Simulation summary

SCAN+rVV10 gives kotulskite (palladium monotelluride) (P6<sub>3</sub>/mmc) an atomic volume of 21 Å³/atom. Measurements on it find a volume of 21.17 Å³/atom (diffraction).
r²SCAN gives V<sub>Al</sub><sup>0</sup> (14-fold site) in MnCo<sub>3</sub>Al<sub>4</sub> (P4/mmm) (32-atom supercell, elemental reference states) (remark: doubtful: the cells may be in different spin or electronic states, so their differences needn't come from the stated change) a defect formation energy of 3.4 eV.
r²SCAN predicts that NiAu<sub>2</sub>Sb<sub>6</sub> (P-31m) has a D(E) averaged from about 0.4 eV below to about 0.4 eV above E<sub>F</sub> of 0.412 states/eV per atom.
r²SCAN gives a (110)-oriented surface of V<sub>4</sub>Mo<sub>5</sub> (I4/mmm) (19.4 Å thick) a D(E) averaged from about 0.2 eV below to about 0.2 eV above E<sub>F</sub> of 0.698 states/eV per atom.
WC gives a (100)-oriented surface of Ga<sub>5</sub>P<sub>3</sub>As<sub>2</sub> (C2) (17.5 Å thick) (remark: doubtful: it includes the strain energy of another functional's geometry) a surface energy σ of 1.1 J/m².
SevenNet-0 (machine-learned potential) gives NaCrSe2 (R3m) a bulk modulus of 47 GPa.
optB88-vdW gives V<sub>Zn</sub><sup>0</sup> (site 3 of 3) in Sc<sub>2</sub>Zn<sub>3</sub>O<sub>6</sub> (R3m) (cell size N<sub>atoms</sub> = 44) a net spin magnetisation per cell of 1.995 Bohr magnetons and a largest single-site spin moment (m<sub>max</sub>) of 0.300 Bohr magnetons.
optB88-vdW predicts that a (010)-oriented surface of double perovskite Sr<sub>2</sub>LuBiO<sub>6</sub> (5.9 Å thick) has a conduction band minimum below the vacuum level of 3.6 eV.
rev-vdW-DF2 predicts that a 2D sheet of TiSn<sub>2</sub>S<sub>6</sub> (P-31m) (2-layer-thick film) has an E<sub>vac</sub> − E<sub>VBM</sub> of 6.9 eV.
SG4 predicts that Pd<sub>2</sub>Au<sub>2</sub>Zn (Fmmm) has an atomic volume of 15 Å³/atom.
r²SCAN+D3(BJ)-ATM gives a (100)-oriented surface of CaZn<sub>2</sub>Si<sub>2</sub> (I4/mmm) (4.2 Å thick) a vacuum work function of 3.6 eV.
HSE predicts that a (101)-oriented surface of FeBi<sub>2</sub> (I4/mcm) (10.9 Å thick) has a total magnetic moment per atom of 1.0 Bohr magnetons per atom.
r²SCAN gives Ag<sub>Y</sub><sup>0</sup> (next to 5 Ag and 3 Ga) in Y<sub>4</sub>Ag<sub>3</sub>Ga (R-3m) (32-atom supercell, elemental reference states) a defect formation energy of 1.2 eV.
MACE-MPA-0 (machine-learned potential) gives CsVN2 (I41/amd) an atomic volume of 19 Å³/atom.
PET-MAD-S 1.6 (machine-learned potential) gives CaAuAl<sub>2</sub> (Cmcm) an atomic volume of 20 Å³/atom.
HSE predicts that NaBC (P-6m2) has a computed E<sub>gap</sub> of 0.9 eV.
PBEsol+DMFT gives LiTiSi<sub>2</sub>O<sub>6</sub> pyroxene a largest persistent d-electron local moment in the paramagnet of 0.929 Bohr magnetons and a largest instantaneous d-shell magnetic moment of 1.327 Bohr magnetons.
GGA-PBEsol predicts that Au4Ag (I4/m) has a ΔH<sub>f</sub> of 0.0 eV/atom.
GGA-PBEsol predicts that Sr<sub>Ba</sub> in BaLaTi<sub>2</sub>O<sub>6</sub> (P4/mmm) (substituted fraction x = 1/4) has a substitutional energy of 0.0 eV.
optB86b-vdW predicts that a (100)-oriented surface of Cs<sub>2</sub>Rb<sub>2</sub>OAt<sub>2</sub> (I4/mmm) (14.2 Å thick) has a conduction band minimum below the vacuum level of 2.4 eV.
r²SCAN+rVV10 gives a (010)-oriented surface of ZrCoSi (Pnma) (3.8 Å thick) a surface energy σ of 2.7 J/m².
MACE-MPA-0 (machine-learned potential) predicts that Y<sub>2</sub>ScInN<sub>4</sub> (Pmm2) has an atomic volume of 14 Å³/atom.
DD-r²SCANH gives Se<sub>O</sub> (site 4 of 11) in Bi<sub>4</sub>Ta<sub>2</sub>O<sub>11</sub> (P-1) (substituted fraction x = 1/22) a computed maximum gap around the Fermi energy of 3.912 eV and a computed HOMO-LUMO energy gap ΔE<sub>HL</sub> of 3.912 eV.
LDA gives Pd<sub>Se</sub><sup>0</sup> in Pd<sub>2</sub>Se<sub>3</sub> (R-3c) (supercell of 30 atoms, under selenium-rich conditions) (remark: doubtful: it includes the strain energy of another functional's geometry) a defect formation energy of 2.2 eV.
PET-OMAD-S (machine-learned potential) predicts that HfTi<sub>3</sub>Pt<sub>18</sub>In<sub>2</sub> (I4mm) has a bulk modulus of 225 GPa.
r²SCAN gives MgZnSe<sub>2</sub> (I-42d) an atomic volume of 24 Å³/atom.
HSE gives a neutral Ga vacancy (next to 3 P and 1 Sb) in Ga8P6AsSb (Amm2) (32-atom cell) a computed maximum gap around the Fermi energy of 0.799 eV and a computed HOMO-LUMO energy gap ΔE<sub>HL</sub> of 0.000 eV.
GGA-PBEsol gives TaVN (Cm) a D(E) averaged from about 0.4 eV below to about 0.4 eV above E<sub>F</sub> of 0.521 states/eV per atom.
r²SCAN+SOC predicts that a (001)-oriented surface of Pd<sub>2</sub>Cu (I4/mmm) (11.0 Å thick) (remark: doubtful: it includes the strain energy of another functional's geometry) has a surface energy σ of 1.7 J/m².
MS1 predicts that ordered BeSn₀.₅Si₀.₅Sb₂ (I4̄) (remark: doubtful: the gap is so narrow that the bands may be inverted) has a conduction-band effective mass of 0.26 m_e.
GGA-PBEsol gives PdSe (palladium(II) selenide) (P4<sub>2</sub>/m) a ΔH<sub>f</sub> of -0.3 eV/atom.
r²SCAN gives V<sub>Rh</sub><sup>0</sup> (site 3 of 3) in La<sub>2</sub>Rh<sub>4</sub>AlGe<sub>3</sub> (P-4m2) (30-atom supercell, elemental reference states) a defect formation energy of 1.7 eV.